Simulation summary

Task: estimate the PBEsol result for ordered Al0.25In0.75N (P-43m).
Answer: shear sound speed (polycrystalline) 3.198 km s⁻¹ and θ_D^el 441.4 K

Q: What does SevenNet-0 (machine-learned potential) give for ZnBaF4 (010) (Cmc2_1) (21.8 Å film)?
A: The surface formation energy is 0.29 J/m2.

Q: What does r2SCAN give for CuPt-ordered In0.5Ga0.5As?
A: The cell parameter a is 4.163 Å and the c lattice constant is 20.48 Å.

Task: estimate the PBE+D3(BJ) result for an atomically thin sheet of MoSeTe (R3m) (1 layer).
Answer: energy of cleavage 0.59 J/m2

Task: estimate the PBE result for B1 KCl (110) (13.5 Å film).
Answer: electron affinity (EA) 1.46 eV
Measurements on KCl (Fm-3m) find an electron affinity of 0.4 eV.

Q: What does LDA give for a neutral Hf interstitial in Hf2SSe2Te (P3m1) (24-atom cell)?
A: The electronic density of states near the Fermi level (within about 0.4 eV) is 0.335 states/eV per atom.

Task: estimate the PBE+D3(BJ) result for Sn (0001) (P6_3/mmc) (23.0 Å film, hydrogen-capped).
Answer: electron work function 4.40 eV

Task: estimate the HSEsol result for 3C-GeC.
Answer: computed maximum gap around the Fermi energy 2.348 eV and computed energy separation between the highest filled and lowest empty states 2.348 eV

Task: estimate the PBE result for Cd4TeSe2S (P-42m).
Answer: polycrystalline longitudinal elastic wave velocity v_l 3.482 km s⁻¹, shear sound speed (polycrystalline) 1.691 km s⁻¹ and θ_D^el 180.5 K

Task: estimate the WC result for an atomically thin sheet of BiSbSeSTe.
Answer: electron affinity (EA) 4.83 eV

Task: estimate the optB88-vdW result for Ga on the Al site (Ga_Al) (site 2 of 4) in AlAg (Pm) (1 in 16) (remark: doubtful: it includes the strain energy of another functional's geometry).
Answer: ΔE_sub 0.18 eV

Q: What does PBEsol give for Sn2ZrPb3O9 (Cm)?
A: The cell parameter a is 10.18 Å, the unit-cell edge length b is 5.806 Å, the c lattice constant is 7.122 Å, the mass density is 8.635 g/cc, the ⟨d_NN⟩ is 2.109 Å and the lattice angle β of the conventional cell is 90.49 °.

Q: What does PBE give for the (10-10) surface of PtPdSi (P-62m) (11.2 Å film)?
A: The electronic density of states near the Fermi level (within about 0.2 eV) is 0.284 states/eV per atom.

Task: estimate the PBEsol result for a neutral P vacancy (V_P) (site 3 of 3) in Ga2InP3 (P2_1) (24-atom cell).
Answer: computed energy separation between the highest filled and lowest empty states 0.000 eV

Q: What does PBE give for a neutral Fe vacancy (V_Fe) (next to 12 Fe) in Fe3Mn (P-6m2) (36-atom cell)?
A: The electronic density of states near the Fermi level (within about 0.4 eV) is 1.345 states/eV per atom.

Q: What does r2SCAN give for an atomically thin sheet of CrOBr?
A: The E_vac − E_VBM is 5.90 eV.

Task: estimate the SevenNet-l3i5 (machine-learned potential) result for a neutral Cd vacancy (V_Cd) in SnCdLi2Ge2 (R3m) (24-atom cell, from the pure elements).
Answer: defect formation energy 0.89 eV

Q: What does PBE give for Mn6YSi4Ge2 (P6/mmm)?
A: The mass density is 6.272 g/cc, the ⟨d_NN⟩ is 2.468 Å, the cell parameter a is 5.087 Å, the c lattice constant is 7.989 Å and the mean interatomic distance between silicon and its 8 nearest neighbouring atoms is 2.597 Å.

Task: estimate the PBE result for the (100) surface of TaMo (Cmmm) (6.4 Å film).
Answer: computed band gap E_g 0.00 eV

Task: estimate the PET-MAD-S 1.6 (machine-learned potential) result for Cd on the Li site (Cd_Li) in Hg3Li (P6_3/mmc) (under +1.2% of biaxial strain in the (0001) plane, 1 in 6).
Answer: ΔE_sub 0.99 eV

Q: What does PBE give for Cu2SrN2 (110) (P2/m) (7.5 Å film)?
A: The electronic density of states near the Fermi level (within about 0.2 eV) is 0.708 states/eV per atom.

Q: What does PET-OMAD-S (machine-learned potential) give for ordered In0.4Ga0.6P (Imm2)?
A: The lowest optical phonon frequency at Γ (imaginary shown as negative) is 56.94 cm^-1.

Q: What does r2SCAN give for KO3Br (11-20) (R3m) (12.1 Å film) (remark: doubtful: it includes the strain energy of another functional's geometry)?
A: The surface formation energy is 0.19 J/m2.

Q: What does PBEsol give for Hf2CN (P4/mmm)?
A: The electronic density of states near the Fermi level (within about 0.4 eV) is 0.228 states/eV per atom.

Task: estimate the MACE-MPA-0 (machine-learned potential) result for L10 PdFe (110) (5.7 Å film).
Answer: surface formation energy 1.69 J/m2

Task: estimate the PBEsol result for Ag2Li (0001) (P-3m1) (6.9 Å film).
Answer: computed band gap E_g 0.00 eV

Task: estimate the LDA result for Ga on the Ge site (Ga_Ge) (site 4 of 4) in ordered Ge0.8Si0.2 (C2/m) (1 in 24).
Answer: computed maximum gap around the Fermi energy 0.276 eV and computed energy separation between the highest filled and lowest empty states 0.000 eV
Experiment gives undoped Ge0.8Si0.2 (diamond, random alloy, Fd-3m) a band gap of 0.85 eV (300 K).

Q: What does r2SCAN give for a neutral Zn vacancy (site 5 of 5) in Cd5Zn5S2Te8 (P1) (40-atom cell, from the pure elements) (remark: doubtful)?
A: The defect formation energy is 2.42 eV.

Task: estimate the PBE result for the (11-20) surface of WC-type NbN (P-6m2) (4.4 Å film).
Answer: electronic density of states near the Fermi level (within about 0.2 eV) 0.906 states/eV per atom

Task: estimate the PBEsol result for a sheet of In2TeSe.
Answer: E_f -0.36 eV/atom

Task: estimate the SevenNet-0+D3(BJ) (machine-learned potential) result for NbInP2Br2 (Pm).
Answer: lowest optical phonon frequency at Γ (imaginary shown as negative) 24.82 cm^-1

Task: estimate the PBE result for NiPtSi (I-4m2).
Answer: electronic density of states near the Fermi level (within about 0.4 eV) 0.434 states/eV per atom